DFT results

We ran r2SCAN on GaN6Sc4Y in C2, no. 5 and found that its hole conductivity effective mass (directional harmonic mean) is 0.414 m₀.

We ran rev-vdW-DF2 on Ga4LaRh6Y in P6/mmm, no. 191 and found that its ΔH_f is -0.8 eV atom⁻¹.

We ran LDA on trigonal tellurium in P3121, no. 152 and found that its atomic volume is 31 Å³ per atom. In the lab, it shows a volume of 34.00 Å³/atom (diffraction).

When NaO2V in R-3m, no. 166 ((001)-plane biaxial strain: +3%) is calculated with SevenNet-l3i5+D3(BJ) (machine-learned potential) (remark: not the ground state), the strain energy is 13.30 meV per atom and the average of the two in-plane principal stresses (tension taken as positive) is 6.520 GPa.

When tungsten disulfide in P63/mmc, no. 194 ((0001)-plane biaxial strain: +3%) is calculated with PBE+D3(BJ), the lowest zone-center optical phonon frequency (negative if imaginary) is 27.25 cm-1 and the mean clamped-ion dielectric constant is 12.05. Experimentally, unstrained WS2 (3R, R3m) has an electronic permittivity of 19 (in the basal plane, 298 K, derived from reflectance at 0.83 um).

When GaN6Y5 in Cm, no. 8 is calculated with PBE0@PBE, the calculated lowest direct band-gap energy E_dir is 2.621 eV.

When K2NbO6Ta in Pm, no. 6 (uniaxial strain ε = +4.5% along [001]) is calculated with HSE06@PBE, the calculated lowest direct band-gap energy E_dir is 4.455 eV.

When 1T-titanium diselenide in P-3m1, no. 164 ((0001)-plane biaxial strain: +1%) is calculated with vdW-DF-cx, the atomic volume is 22 Å³ per atom. In the lab, unstrained TiSe2 (P-3m1) shows a volume of 21.80 Å³/atom (diffraction).

When CGe3Si2Sn2 in R3m, no. 160 is calculated with SCAN, the calculated band gap is 0.0 eV.

We ran r2SCAN on AgNb in R-3m, no. 166 and found that its atomic volume is 18 Å³ per atom.

We ran PBEsol on hexagonal sodium antimonide in P63/mmc, no. 194 and found that its atomic volume is 29 Å³ per atom. Experiment gives Na3Sb (P63/mmc) a volume of 29.48 Å³/atom (diffraction).

We ran r2SCAN on rutile PdF2 in P42/mnm and found that its electronic density of states at the Fermi level N(E_F) is 0.821 states/eV per atom.

We ran PBE+D3(BJ) on AlGaInP3 in Cm, no. 8 and found that its hole conductivity effective mass (directional harmonic mean) is 0.249 m₀.

We ran RPBE on AsCd2PSr in P4mm, no. 99 and found that its calculated band gap is 0.9 eV.

We ran PBEsol on Mg2N4SiSn in I-4, no. 82 and found that its atomic volume is 12 Å³ per atom.

When AlAsInP in R3m, no. 160 (+2% equibiaxial strain in (10-10), other strain components zero) is calculated with HSE06@PBE, the calculated band gap is 1.1 eV.

We ran r2SCAN on LaPrCl6 in P-6 (+0.8% biaxial strain in the (0001) plane) and found that its maximum spin magnetic moment on a single atom is 1.855 Bohr magnetons.

We ran r2SCAN on Mo3ReS5Te3 in P3m1, no. 156 (remark: doubtful: it includes the strain energy of another functional's geometry) and found that its ΔH_f is -0.6 eV atom⁻¹.

We ran PBE on CdSnSi2O7 in C2 (-1.5% biaxial strain in the (001) plane) and found that its d_max from Sn to its first coordination shell is 2.104 Å and its perpendicular strain ε_⊥ along the (001) normal is 1.571 %.

When a 2D form of MoSSe is calculated with PBEsol (remark: doubtful), the E_vac − E_VBM is 6.0 eV.

When CrN6Zr5 in Pmmm, no. 47 (at the lattice parameters of Zr5TiN6) is calculated with revPBE, the magnetization M is 0.2 μ_B/atom.

When alpha-molybdenum ditelluride is calculated with HSE06@PBE, the calculated lowest direct band-gap energy E_dir is 1.407 eV. Experimentally, it has a smallest direct gap of 1.03 eV (room-temperature photoluminescence).

When PZT 50/50 in P4/mmm, no. 123 is calculated with SevenNet-l3i5 (machine-learned potential), the bulk modulus K is 163 GPa. In experiments on PbZr0.5Ti0.5O3 (alloy), the bulk modulus is 76 GPa (ceramic, sample possibly porous).

We ran PBE on HfZrO4 in P-4m2 and found that its lowest zone-center optical phonon frequency (negative if imaginary) is 54.34 cm-1, its mean clamped-ion dielectric constant is 5.256, its long-wavelength index of refraction (isotropic average) is 2.293 and its Δn (n_e − n_o) is -0.139.

We ran r2SCAN on InGa2Al3N6 in Cm (+1% uniaxial strain along [001]) and found that its a is 16.66 Å, its b lattice parameter is 3.185 Å, its lattice parameter c is 5.245 Å, its volumetric mass density is 5.004 g/cc, its mean nearest-neighbor separation is 1.916 Å and its shortest center-to-vertex distance in the N coordination polyhedron is 1.854 Å.

We ran PBE on CrSe4V in Imma, no. 74 (pressurized to 2 GPa) and found that its DOS within ~0.4 eV of E_F is 0.636 states/eV per atom, its spin polarisation of the electronic states near the Fermi level is 2.17 % and its maximum spin magnetic moment on a single atom is 2.383 Bohr magnetons.

We ran AM05 on C2NbV in P-6m2, no. 187 ((0001)-plane biaxial strain: -1.5%) and found that its DOS within ~0.2 eV of E_F is 0.900 states/eV per atom, its ⟨v_F⟩ is 2.774 10⁵ m/s, its spin polarisation of the electronic states near the Fermi level is -1.15 % and its maximum spin magnetic moment on a single atom is 0.302 Bohr magnetons.

When AuCuIn2Sn4 in P-3m1, no. 164 is calculated with r2SCAN, the ΔH_f is 0.0 eV atom⁻¹.

When LaCuTi2O6 in P4/mmm is calculated with PBE, the elastic modulus C33 is 291.5 GPa and the elastic modulus C44 is 39.60 GPa.

We ran rev-vdW-DF2 on Co3CrSe4Tl2 in P-4m2, no. 115 (remark: doubtful) and found that its atomic volume is 20 Å³ per atom.

We ran PBE on GeInSb3Te7 in P3m1, no. 156 (remark: doubtful: it includes the strain energy of another functional's geometry) and found that its ΔH_f is -0.1 eV atom⁻¹.

We ran PBE+U on CsF12Mn2Na3 in P-4m2, no. 115 and found that its ΔH_f is -2.8 eV atom⁻¹.